Q: What does r2SCAN meta-GGA give for BaSr4N2O2 (space group C2/m)?
A: The CBM effective mass is 0.35 m_e.

Q: What does SOGGA11 give for In3GaAs3Sb (space group Pm) (-1.5% uniaxial strain along [001])?
A: The ΔE vs. the undeformed cell is 1.053 meV atom⁻¹ and the uniaxial normal stress (compression negative) is -0.731 GPa.

Measurements on unstrained Mg2Si (Fm-3m) find a volume of 21.22 Å³/atom (diffraction).
Task: estimate the WC result for antifluorite magnesium silicide (+1% biaxial strain in the (110) plane).
Answer: atomic volume 21.5 Å³ per atom

Q: What does vdW-DF3-opt1 give for nitrogen (space group C222₁, orthorhombic) (at 1 GPa)?
A: The wavenumber of the lowest-lying optical phonon at the Brillouin zone centre (negative if imaginary) is 51.72 1/cm.

Task: estimate the r2SCAN+D4 result for CdBaS₂O₈ (space group R3̄, rhombohedral) (on the lattice of BaMgS2O8) (remark: without LO-TO splitting).
Answer: ω_max(Γ) 1181 1/cm

Task: estimate the TM result for V₃S₂Se₄ (space group P3̄m1, trigonal) (remark: doubtful: it includes the strain energy of another functional's geometry).
Answer: E_f -0.82 eV/atom

Q: What does HSE06 hybrid DFT give for La2Y3LiS8 (space group P1)?
A: The E_f is -2.23 eV/atom.

Q: What does DFT-LDA give for HfCu2Zn (space group P4/mmm)?
A: The E_f is 0.01 eV/atom.

Q: What does PET-MAD-S 1.6 (machine-learned potential) give for Zn₃SnTeSe₃ (space group Pm, monoclinic)?
A: The wavenumber of the lowest-lying optical phonon at the Brillouin zone centre (negative if imaginary) is 44.45 1/cm.

Task: estimate the HSE06 hybrid DFT result for Zr₂CaSrN₄ (space group P4mm, tetragonal) (on the lattice of SrCaTi2N4).
Answer: mean NN distance 2.032 angstrom and mean distance between the zirconium site and the 5 closest atoms 2.037 angstrom

Q: What does PET-MAD-S 1.6 (machine-learned potential) give for RhTi₂ (space group I4/mmm, tetragonal) (-0.5% biaxial strain in the (100) plane)?
A: The wavenumber of the lowest-lying optical phonon at the Brillouin zone centre (negative if imaginary) is 186.0 1/cm.

Task: estimate the PET-MAD-S 1.6+D3(BJ) (machine-learned potential) result for Zn₅HgS₄Te₂ (space group R3, rhombohedral).
Answer: atomic volume 23.0 Å³ per atom

Q: What does DFT-LDA give for AuSbS₂ (space group Pnma, orthorhombic)?
A: The hole eff. mass (directional harmonic avg.) is 0.765 m_e.

Task: estimate the MACE-MPA-0 (machine-learned potential) result for Mo₃VN₄ (space group P3̄m1, trigonal).
Answer: GH 188.2 GPa, E_VRH 489.1 GPa, C11 625.0 GPa, C12 281.1 GPa, C13 265.6 GPa and C33 799.9 GPa

Task: estimate the MS0 result for B2 RuSc (space group Pm3̄m, cubic).
Answer: DOS within ~0.4 eV of EF 0.851 states/eV per atom

Q: What does DFT (PBEsol) give for RbGe₂N₂I₃ (space group Pmmn, orthorhombic)?
A: The E_f is -0.06 eV/atom.

Q: What does PET-OMAD-S (machine-learned potential) give for Y3CuZn2Al3 (space group P-62m)?
A: The C44 is 67.51 GPa, the Poisson's ratio from the Hill-averaged bulk and shear moduli is 0.240, the speed of sound (longitudinal, polycrystalline) is 5.124 km/s, the transverse acoustic velocity vT in polycrystalline form is 2.996 km/s and the Debye temperature derived from elastic moduli is 369.2 K.

Task: estimate the TM result for Al₂GaLu₂N₅ (space group I4̄m2, tetragonal).
Answer: atomic volume 12.9 Å³ per atom

Task: estimate the PBEsol+SOC result for MoAu6Al (space group P4/mmm) (remark: not the ground state; doubtful: the run may have ended in a false, metastable or unconverged electronic or spin state).
Answer: net magnetization 0.00 Bohr magnetons per atom

Q: What does SevenNet-l3i5 (machine-learned potential) give for Ga4PAsSb2 (space group Pmm2)?
A: The Debye temperature derived from elastic moduli is 254.2 K.

Q: What does SCAN+rVV10 give for LuLa₃O₆ (space group P3m1, trigonal) (+3.6% uniaxial strain along [0001], other dimensions held)?
A: The calculated bandgap energy is 4.18 eV.

Q: What does r2SCAN+D3(BJ)-ATM give for Ga₃Zn₃SbAs₂S₃ (space group Cm, monoclinic)?
A: The atomic volume is 22.0 Å³ per atom.

When WO3 (P21/c) is measured, the volume is 13.22 Å³/atom (diffraction).
Task: estimate the B3LYP result for monoclinic tungsten(VI) oxide (space group P2₁/c, monoclinic).
Answer: atomic volume 14.2 Å³ per atom

Task: estimate the PET-MAD-S 1.6 (machine-learned potential) result for BiIrTe (space group Pca2₁, orthorhombic).
Answer: atomic volume 23.7 Å³ per atom

Q: What does GW (G0W0@HSE06) give for ZnHg₂PbTe₄ (space group P3m1, trigonal) (remark: doubtful: the step to a band edge, which was taken from another method's bands, may not hold here)?
A: The calculated smallest direct gap is 0.770 eV.

Task: estimate the SOGGA11 result for Li2NaAuO (space group P4/mmm).
Answer: C13 14.59 GPa, C33 88.55 GPa, C44 18.87 GPa, Poisson's ratio from the Hill-averaged bulk and shear moduli 0.266, speed of sound (longitudinal, polycrystalline) 3.940 km/s and transverse acoustic velocity vT in polycrystalline form 2.225 km/s

Task: estimate the DFT (PBEsol) result for NbGaSr₂O₆ (space group I4/m, tetragonal).
Answer: atomic volume 12.2 Å³ per atom

Task: estimate the r2SCAN+rVV10 result for RuCoAl (space group Cmcm) (+1.6% biaxial strain in the (001) plane).
Answer: calculated bandgap energy 0.00 eV

Task: estimate the r2SCAN+rVV10 result for ZnCd₃S₂Te₂ (space group R3m, rhombohedral).
Answer: hole eff. mass (directional harmonic avg.) 0.285 m_e

Task: estimate the HISS result for Ga₂Ag₃Ca (space group Cmmm, orthorhombic) (remark: without LO-TO splitting).
Answer: ω_max(Γ) 218 1/cm

Q: What does r2SCAN+D3(BJ) give for barium fluorosilicate (space group Fm3̄m, cubic) (+4.5% biaxial strain in the (001) plane, other dimensions held)?
A: The low-frequency dielectric constant is 6.1.

Q: What does Hartree-Fock give for Cs3WO3F3 (space group R3)?
A: The atomic volume is 23.4 Å³ per atom.